Calculated properties

1. spinel CdAl2O4: TPSS (remark: doubtful: it includes the strain energy of another functional's geometry) formation energy -2.5 eV/atom [observed: formation enthalpy = -1917 kJ/mol, or -2.838 eV/atom (298 K, Kubaschewski's thermochemical tables)]
2. Ni1 O3 Sb1 in P4mm: rev-vdW-DF2 formation energy -1.1 eV/atom
3. Cr2 F13 Na5 in C2/m: PBE+U formation energy -2.9 eV/atom
4. Hf1 O6 Sr2 Ti1 in P4mm: PBE+rVV10L formation energy -3.3 eV/atom
5. rock-salt ZnS: DFT-PBE (remark: doubtful: it includes the strain energy of another functional's geometry) formation energy -0.5 eV/atom [observed: ZnS (phase not stated): formation enthalpy = -206 kJ/mol (298 K)]
6. O2 Se1 Sr1 Zr1 in P4/mmm: DFT-PBE formation energy -2.5 eV/atom
7. MnFeP in P4/nmm: DFT-PBE formation energy -0.5 eV/atom
8. GePbCSn in Pmm2: TPSS (remark: doubtful: it includes the strain energy of another functional's geometry) formation energy 0.8 eV/atom
9. Al1 Cl1 O1, sheet: DFT-PBE (remark: doubtful: it includes the strain energy of another functional's geometry) formation energy -2.4 eV/atom
10. Eu1 Fe6 Sn6 in Cmcm: PBE+U formation energy -0.1 eV/atom
11. F2 Ge1 N2 Si1 in Cmmm: r2SCAN+D3(BJ) (remark: doubtful: it includes the strain energy of another functional's geometry) formation energy -1.2 eV/atom
12. O6 Pb2 Sb1 V1 in Pmm2: DFT-PBEsol formation energy -1.6 eV/atom
13. PbSrSn2O6 in P4/mmm: DFT-r2SCAN formation energy -2.0 eV/atom
14. Bi1 Cs1 Se1 Te1 in Pmm2: DFT-PBEsol formation energy -0.4 eV/atom
15. TaTe2 in P63/mmc: DFT (LDA) (remark: doubtful: it includes the strain energy of another functional's geometry) formation energy -0.4 eV/atom
16. Bi1 K1 O6 Zr2 in Amm2: SevenNet-l3i5 (machine-learned potential) formation energy -2.6 eV/atom